As measured, CsF (Fm-3m) has a bulk modulus of 25 GPa (295 K, average of room-temperature measurements in Landolt-Börnstein). We ran PET-OMat-S+D3(BJ) (machine-learned potential) on hexagonal cesium fluoride in #194 and found that its incompressibility is 18 GPa.

We ran AM05 on trigonal RuNi₂Si₆ in #164 (shear strain of +4.5% between the [11-20] and [1-100] directions) and found that its density of electronic states g(E) within roughly 0.2 eV on either side of the Fermi level is 0.271 states/eV per atom.

We ran HSE06@PBE on Y2GeSiO7 in Pm and found that its calculated bandgap is 5.96 eV.

When rhombohedral ReSTe in #160 is calculated with PBE (remark: doubtful: it includes the strain energy of another functional's geometry), the ΔHf is -0.01 eV per atom.

When δ′-LiAl3 in Pm-3m (+6.75% shear strain between [001] and [110]) is calculated with rev-vdW-DF2, the density of electronic states g(E) within roughly 0.2 eV on either side of the Fermi level is 0.323 states/eV per atom, the E(ε) − E(0) is 9.231 meV atom⁻¹ and the stress in shear is 2.779 GPa.

We ran PBE+D3(BJ) on trigonal ZrVS₂Te₂ in #156 and found that its ΔHf is -0.84 eV per atom.

We ran LDA on hexagonal titanium aluminum carbide 312 in #194 (ε_[11-20] = +2%, uniaxial) and found that its density of electronic states g(E) within roughly 0.4 eV on either side of the Fermi level is 0.328 states/eV per atom.

We ran r²SCAN on Al3PAs2 in Cmc21 and found that its hole effective mass (harmonic mean over directions) is 0.374 m₀.

When Cd3Pb2Se4Te in Cm is calculated with PBE, the ρ is 5.732 g/cm³, the average nearest-neighbor distance is 2.747 Å, the lattice parameter a is 15.02 Å, the b lattice parameter is 4.465 Å, the cell length c is 12.26 Å and the lattice parameter β (conventional cell) is 122.6 degrees.

We ran CHGNet 0.3.0 (machine-learned potential) on β-MoGe2 in I4/mmm (+1% biaxial strain in the (001) plane) and found that its E(ε) − E(0) is 1.525 meV atom⁻¹ and its average in-plane stress (tensile positive) is 1.433 GPa.

When rhombohedral B₂NP in #160 (ordered, space group Pm, 50% unlike pairs) is calculated with HSEsol, the calculated bandgap is 1.05 eV.

We ran PET-MAD-S 1.6 (machine-learned potential) on Au2SnSe3 in Imm2 and found that its incompressibility is 39 GPa.

In the lab, Sb2O4 (cervantite, Pna21) shows a formation enthalpy of -907.5 kJ/mol, or -1.568 eV/atom (298.15 K). When clinocervantite (antimony tetroxide) is calculated with WC (remark: doubtful: it includes the strain energy of another functional's geometry), the ΔHf is -1.43 eV per atom.

We ran PBEsol on trigonal GaAl₃N₄ in #156 (ε_[0001] = +0.8%, uniaxial) and found that its lattice parameter a is 3.125 Å, its cell length c is 10.16 Å, its ρ is 3.994 g/cm³, its average nearest-neighbor distance is 1.905 Å, its minimum distance from Ga to its nearest neighbors is 1.927 Å and its longest Ga–X distance (X = first-shell neighbor) is 1.971 Å.

We ran PBEsol on rhombohedral Sc₃InGaN₅ in #160 and found that its CBM effective mass is 0.52 m₀.

We ran MACE-MPA-0 (machine-learned potential) on orthorhombic Mg₂ZrO₄ in #74 and found that its G_Hill is 69.02 GPa, its Hill-averaged Young's modulus is 177.8 GPa, its Poisson's ratio (Voigt–Reuss–Hill average) is 0.288, its polycrystalline longitudinal sound velocity is 7.654 km/s, its S-wave velocity of the polycrystalline material is 4.177 km/s and its Debye temperature from elastic wave velocities is 602.1 K.

In experiments on As2Te3 (C2/m), the highest zone-centre phonon is 200 cm⁻¹ (alpha, monoclinic, powder, 300 K, Raman spectroscopy). We ran PET-OMat-S+D3(BJ) (machine-learned potential) on alpha-arsenic telluride in #12 (remark: without LO-TO splitting) and found that its highest phonon wavenumber at q = 0 (without LO–TO splitting) is 198 cm-1.

When tetragonal HfZr₃S₈ in #115 is calculated with PBEsol, the hole effective mass (harmonic mean over directions) is 0.357 m₀.

When monoclinic TiTa₂NbC₄ in #8 (-1.5% (010) biaxial strain) is calculated with PBE, the density of electronic states g(E) within roughly 0.2 eV on either side of the Fermi level is 0.311 states/eV per atom, the E(ε) − E(0) is 10.28 meV atom⁻¹ and the average in-plane stress (tensile positive) is -10.20 GPa.

We ran rigid-ion Morse (force field) on trigonal MgZn₂O₃ in #156 (ordered, space group P3m1, 33% unlike pairs) and found that its cell volume per atom is 11.8 A^3/atom.

When orthorhombic Ti₃Pt₂CuAl₆ in #44 is calculated with EAM (force field) (remark: without LO-TO splitting), the highest phonon wavenumber at q = 0 (without LO–TO splitting) is 304 cm-1.

We ran PBE on monoclinic Mg₄AgBi₂Sb₃ in #6 and found that its cell volume per atom is 29.3 A^3/atom.

Measurements on LiNiPO4 (Pnma) find a volume of 9.81 Å³/atom (diffraction). We ran PET-OMat-S (machine-learned potential) on LiNiPO4 in Pnma (remark: not the ground state) and found that its cell volume per atom is 10.1 A^3/atom.

We ran MACE-MPA-0 (machine-learned potential) on hexagonal HfCo₆Ge₄Si₂ in #187 and found that its C44 is 75.24 GPa, its Poisson's ratio (Voigt–Reuss–Hill average) is 0.282, its polycrystalline longitudinal sound velocity is 5.942 km/s, its S-wave velocity of the polycrystalline material is 3.272 km/s and its Debye temperature from elastic wave velocities is 462.9 K.

We ran PBE on PbSnBi2 in P3m1 (+1.5% biaxial strain in the (0001) plane, other dimensions held) and found that its average nearest-neighbor distance is 3.172 Å, its minimum distance from Sn to its nearest neighbors is 3.177 Å and its longest Sn–X distance (X = first-shell neighbor) is 3.766 Å.

We ran HSE06 on MoBr6 in Im-3m and found that its calculated smallest valence-to-conduction band gap at the same k-point is 1.662 eV.

When a sheet of ScBiSb₂Te₆ (in-plane strain: +1.5%, biaxial) is calculated with PBEsol, the calculated bandgap is 0.79 eV.

We ran GW (G0W0 from PBEsol) on GaB2N2P in P3m1 (at 16 GPa) and found that its calculated bandgap is 1.42 eV.

We ran AM05 on hexagonal PdNi in #187 (-0.75% (10-10) biaxial strain) and found that its magnetic moment is 0.54 μB per atom.

We ran revTPSS on tetragonal TiNbRu₂ in #123 (shear strain of +1.2% between the [110] and [001] directions) and found that its calculated bandgap is 0.00 eV.

We ran PBE+U on Ba3Ti4V2O15 in C2 and found that its lattice parameter a is 16.79 Å, its b lattice parameter is 3.974 Å, its cell length c is 9.692 Å and its lattice parameter β (conventional cell) is 102.4 degrees.

When Ni4SiGe3 in Pm (+1.2% shear strain between [001] and [100]) is calculated with WC, the calculated bandgap is 0.00 eV.